Simulation summary

TiLiO₂ (R3m, #160); SevenNet-0 (machine-learned potential); volume: 9.6 Å³ per atom
ordered Ge₀.₃Si₀.₇ (R3m, #160); PBE; volume: 21.4 Å³ per atom
Co3Ni5Si3Ge (Pm); GFN1-xTB (tight binding); volume: 11.4 Å³ per atom
NbTaLi₂O₆ (C2, #5), +1% uniaxial strain along [001]; PET-MAD-S 1.6 (machine-learned potential); volume: 12.0 Å³ per atom
PbSnGe₂Si₁₆ (Pm, #6); GFN1-xTB (tight binding); volume: 23.4 Å³ per atom
ZrTiSe2Te2 (P2/m), -0.8% biaxial strain in the (001) plane; PBE+D3(BJ); volume: 24.3 Å³ per atom
Lu₃Sb₃V₂O₁₄ (C2, #5); PBE+U; volume: 12.3 Å³ per atom
ZrNF (P4/nmm, #129); revPBE; volume: 12.7 Å³ per atom
SnRuSr₂O₆ (I4/m, #87), -0.8% uniaxial strain along [001]; PBE; volume: 13.2 Å³ per atom
Ag2Bi2PNCl2 (R3m), at 1.5 GPa; rVV10; volume: 24.5 Å³ per atom
GdBa₄As₂P₂ (Cmce, #64); PBE+U; volume: 32.0 Å³ per atom
AlGa₂InO₆ (R3, #146); LDA; volume: 9.8 Å³ per atom
W₂Hf₃N₅ (R3̄m, #166); MACE-MPA-0 (machine-learned potential); volume: 11.2 Å³ per atom
K (Im-3m); PBEsol; volume: 70.7 Å³ per atom [lab value: volume 72.23 Å³/atom (78 K, diffraction)]
Ti (Fm-3m); PBEsol; volume: 16.7 Å³ per atom [lab value: Ti (P63/mmc): volume 17.64 Å³/atom (diffraction)]
CrN (I4/mmm), +1% uniaxial strain along [001]; SevenNet-l3i5 (machine-learned potential); volume: 9.0 Å³ per atom [lab value: unstrained CrN (Fm-3m): volume 8.92 Å³/atom (diffraction)]
ZrCu (Pm-3m); r2SCAN; volume: 17.2 Å³ per atom
AlAgPt₂Mo₁₂ (P2/m, #10), -1% biaxial strain in the (010) plane; PBE; volume: 15.5 Å³ per atom
WSSe (R3m, #160); PBE+D3(BJ); volume: 18.6 Å³ per atom
InAu (Cmmm, #65), at 3 GPa; PBE; volume: 20.5 Å³ per atom
chalcopyrite InAgSe₂ (I4̄2d, #122); LDA; volume: 26.7 Å³ per atom [lab value: volume 27.27 Å³/atom (diffraction)]
ordered Hg₀.₅Zn₀.₅Se (P3m1, #156); PET-MAD-S 1.6 (machine-learned potential); volume: 26.1 Å³ per atom
TaZrPb₂O₆ (P4/mmm, #123), -0.75% biaxial strain in the (001) plane; SevenNet-l3i5 (machine-learned potential); volume: 14.2 Å³ per atom
CoFeLi₂O₄ (R3̄m, #166); PET-OMat-S (machine-learned potential); volume: 8.4 Å³ per atom